Calculated properties

Q: What does GLLB-SC give for Si$_{2}$GeO$_{6}$ [C2, No. 5]?
A: The calculated smallest direct gap is 7.920 eV.

Q: What does WC give for InGaScAlSe6 [R3]?
A: The calculated smallest direct gap is 0.846 eV.

Q: What does r²SCAN+D3(BJ)-ATM give for HfTiO4 [Pmc21] (+1.5% biaxial strain in the (100) plane)?
A: The mean electron effective mass is 1.59 m_e.

Task: estimate the vdW-DF2 result for ordered Hf$_{0.25}$Ti$_{0.75}$Se$_{2}$ [Cmmm, No. 65] (lattice fixed to that of HfZr$_{3}$Se$_{8}$).
Answer: net magnetic moment 0.09 μB/atom

Q: What does DFT (PBEsol) give for Hf$_{8}$C$_{5}$ [R$\bar{3}$m, No. 166] ((0001) biaxial strain, ε = -1%)?
A: The volume is 14.8 Å³/atom.

Task: estimate the DFT (PBEsol) result for B2 NbRu.
Answer: lattice constant a 3.137 Å, density 10.43 g/cm³, mean distance to the nearest neighbour 2.717 Å and shortest distance from Ru to another atom 2.717 Å
In experiments on it, a = 3.184 Å (diffraction).

Q: What does SevenNet-l3i5 (machine-learned potential) give for rock-salt HgO [Fm-3m] (remark: doubtful: it includes the strain energy of another functional's geometry)?
A: The energy relative to the Pnma structure is 126.8 meV/atom.

Q: What does DFT (PBEsol) give for ZnSnSSe [P3m1, No. 156] (remark: doubtful)?
A: The lattice constant c is 7.755 Å.

Q: What does DFT-LDA give for Ca2ScVO6 [I4/m]?
A: The volume is 10.9 Å³/atom.

Q: What does DFT (PBEsol) give for HgZn$_{2}$Sn [F$\bar{4}$3m, No. 216] (remark: doubtful: the k-mesh, or the interpolation on it, may be too coarse)?
A: The density of states within about 0.2 eV of the Fermi level is 0.381 states/eV per atom.

Task: estimate the DFT (PBEsol) result for Sn$_{2}$CGe [P$\bar{4}$m2, No. 115] (under an applied pressure of 4 GPa).
Answer: lowest optical phonon at the zone centre (negative if imaginary) 61.89 cm⁻¹

Q: What does DFT (PBEsol) give for hexagonal Y$_{2}$O$_{3}$ [P$\bar{3}$m1, No. 164] ((0001) biaxial strain, ε = -0.5%)?
A: The mean electron effective mass is 0.77 m_e.